Simulation summary

Formula, Space group, System, Theory, Result, measured
triclinic Cd4Ag7TlGe4S16, "P1, No. 1", -, r²SCANh, calculated bandgap 1.9 eV, -
Ag2GeO3, P212121, "neutral O vacancy, O-rich", DFT-HSE06, E_f 2.0 eV, -
Ca2ZnSi2O7, P-421m, -, DFT-r2SCAN, static k value 11, "static permittivity = 11 (polycrystal, microwave measurement)"
Hf2AgN, Cmcm, -, DFT-r2SCAN, incompressibility 161 GPa, -
monoclinic Sb4P3O16Se, "Cm, No. 8", -, vdW-DF-cx, volume per atom 14 Å3/atom, -
tetragonal Al8Cu(110) slab, "I4/mmm, No. 139", -, DFT-r2SCAN, surface energy 1.1 J/m^2, -
orthorhombic Ce2BaO4(001) slab, "Pnma, No. 62", -, RPBE, DFT-RPBE adsorption energy E_ads of N 1.30 eV, -
La5AgTe4, Immm, -, r²SCAN+rVV10, incompressibility 58 GPa, -
Sr5Au2O8, I4/mmm, "neutral Sr vacancy, Sr-rich", DFT-r2SCAN, E_f 7.0 eV, -
monoclinic Ba2GeSb2(101) slab, "P2_1/c, No. 14", -, r²SCAN+rVV10, surface energy 0.6 J/m^2, -
orthorhombic Sn7Ti3O20, "Cmmm, No. 65", -, r²SCAN+rVV10, modulus of rigidity 103 GPa; elastic modulus 268 GPa, -
triclinic AuPb15K8Cs8Cl48, "P1, No. 1", -, DFT-HSE06, calculated bandgap 1.2 eV, -
monoclinic WZnO4, "P2/c, No. 13", -, HSEsol, calculated E_g^dir 4.52 eV; D_calc 8.08 g cm⁻³; formation energy ΔE_cp relative to the most competing phases -46 meV atom⁻¹, density = 7.87 g/cm³
rhombohedral Ga2Zr5C3(01-12) slab, "R-3m, No. 166", -, RPBE, DFT-RPBE adsorption energy E_ads of O -2.00 eV, -
triclinic Sn2Hg3Ag4Se9, "P1, No. 1", -, r²SCAN+rVV10, calculated bandgap 0.5 eV, -
cubic AlFeV6(201) slab, "Pm-3, No. 200", -, DFT-r2SCAN, workfunction 4.2 eV, -